We ran GGA-PBE on Sc2InAlN4 (P2/m) (-3% biaxial strain parallel to (010)) and found that its lattice parameter along the a axis is 5.241 Å, its cell length b is 3.244 Å, its unit-cell edge length c is 5.354 Å, its mass density is 5.571 g/cc, its mean nearest-neighbour (NN) spacing is 2.129 Å and its minimum distance from N to its nearest neighbors is 2.062 Å.

When HfMoSe5 (I4mm) (at p = 3 GPa) is calculated with GGA-PBEsol, the relative volume variation is -8.323 %.

When YGa2 (P6/mmm) is calculated with DFT-LDA (remark: without LO-TO splitting), the highest phonon wavenumber at q = 0 (without LO–TO splitting) is 285 cm-1.

When Zn2SnSiO6 (R3) (under biaxial strain of +2.4% in the (0001) plane, other dimensions fixed) is calculated with mBJ, the computed band gap Eg is 3.93 eV.

We ran GGA-PBE on AlBN2 (P3m1) (-1.5% biaxial strain in the (0001) plane) and found that its static dielectric constant ε0 is 9.4.

When Al4AsSb3 (I-42m) (-2.4% biaxial strain parallel to (001)) is calculated with PBE+D3(BJ), the computed band gap Eg is 0.98 eV.

When YScAlN3 (Cm) (under uniaxial strain of +2% in the [010] direction) is calculated with r²SCAN (remark: doubtful), the average electron effective mass is 0.32 m0.

In the lab, InTe (Fm-3m) shows a = 6.18 Å (cubic rocksalt, 300 K, powder X-ray diffraction). In the lab, InTe (I4/mcm) shows a density of 6.29 g/cm³ (298 K). When rock-salt InTe is calculated with GGA-PBEsol, the lattice parameter along the a axis is 6.157 Å, the mass density is 6.899 g/cc and the mean nearest-neighbour (NN) spacing is 3.079 Å.

When TaCu (P-6m2) is calculated with GGA-PBEsol, the mass density is 13.50 g/cc, the mean nearest-neighbour (NN) spacing is 2.762 Å, the lattice parameter along the a axis is 2.762 Å, the unit-cell edge length c is 4.554 Å and the average Ta-site bond length (12 nearest neighbors) is 2.771 Å.

We ran GGA-PBE on HfSi (Cmmm) and found that its lowest optical phonon frequency at Γ (imaginary shown as negative) is 93.02 cm-1.

We ran SevenNet-0 (machine-learned potential) on Fe2MnPt3Ni2 (Cmmm) and found that its bulk modulus B0 is 74 GPa.

When W4Mo (R-3m) (+1% biaxial strain in the (0001) plane) is calculated with EAM (force field), the lowest optical phonon frequency at Γ (imaginary shown as negative) is 144.8 cm-1.

We ran SevenNet-0 (machine-learned potential) on cubic Ti2C (-1% biaxial strain parallel to (001)) and found that its strain energy per atom is 1.460 meV atom⁻¹ and its mean in-plane normal stress in the tension-positive convention is -1.769 GPa.

We ran MACE-MPA-0 (machine-learned potential) on CdPbSeTe (P3m1) (remark: without LO-TO splitting) and found that its highest phonon wavenumber at q = 0 (without LO–TO splitting) is 140 cm-1.

We ran rigid-ion Morse (force field) on Ba2LiScO4 (P4/mmm) and found that its volume is 18.0 A^3/atom.

When IrCuAl6 (P-6m2) (at p = 2.5 GPa) is calculated with MACE-MPA-0 (machine-learned potential), the volume is 15.1 A^3/atom.